BiBr3 [C2/m] was studied in HSE06@PBE, where its calculated bandgap energy equals 3.42 eV. Within r2SCAN, VMoC [P3m1, no. 156] (+1% biaxial strain parallel to (11-20)) is found to have a mean atomic volume of 11.8 Å^3/atom. Within PET-MAD-S 1.6+D3(BJ) (machine-learned potential), LiSbF₂Br₂ [Pmn2₁, no. 31] is found to have a formation energy of -1.92 eV atom⁻¹. ScAlIn₂O₆ [R3, no. 146] (-1.5% uniaxial deformation along [0001]) was studied in PBEsol0, where its calculated bandgap energy equals 4.85 eV. Within PBEsol, BaS2 [I4/mmm] (remark: doubtful) is found to have an ε_∞ (isotropic average) of 5.096 and a zero-frequency electronic refractive index (directional average) of 2.257. Within PBEsol, SC16 gallium arsenide is found to have a Hill shear modulus of 44.02 GPa, an E_Hill of 108.7 GPa, an elastic stiffness coefficient c11 of 123.7 GPa, an elastic stiffness coefficient c12 of 40.33 GPa, an elastic stiffness coefficient c44 of 45.63 GPa and a H_V (empirical estimate) of 6.646 GPa. In experiments on GaAs (F-43m), the Young's modulus is 116 GPa and the Vickers hardness is 6.8 GPa (load 0.5 N, 295 K). In experiments on GaAs (zincblende, F-43m), the shear modulus is 48.8 GPa (isotropic polycrystal average). 2H-Si₀.₅Ge₀.₅ (+2.4% uniaxial deformation along [11-20]) was studied in PBE0 (remark: doubtful: the step to a band edge, which was taken from another method's bands, may not hold here), where its calculated E_g^dir equals 1.468 eV. Within rev-vdW-DF2, ordered PbS₀.₅Se₀.₅ [Amm2, no. 38] is found to have a calculated bandgap energy of 0.77 eV. As measured, PbS0.5Se0.5 (alloy, Fm-3m) has a band gap of 0.33 eV (300 K). Li₂TaNbO₆ [C2, no. 5] was studied in PBEsol, where its calculated E_g^dir equals 3.822 eV. Within PBEsol, MnFe₂Ni₃ [P2/m, no. 10] (-0.75% biaxial strain parallel to (001)) is found to have a distance from Mn to its farthest first-shell neighbor of 2.486 angstrom and a strain along the (001) plane normal of 0.277 %. Within r2SCAN, Sr₃CoAlO₆ [R-3c, no. 167] is found to have a net magnetic moment μ of 0.00 Bohr magnetons per atom. Within PBE, Li2H2SbCl [Pm] (at 2.5 GPa) is found to have a density of 3.069 g/cm³, a mean nearest-neighbour distance of 1.990 angstrom, a shortest Sb–neighbor distance in the first coordination shell of 1.734 angstrom, a distance from Sb to its farthest first-shell neighbor of 1.734 angstrom and a relative volume change of -18.13 %.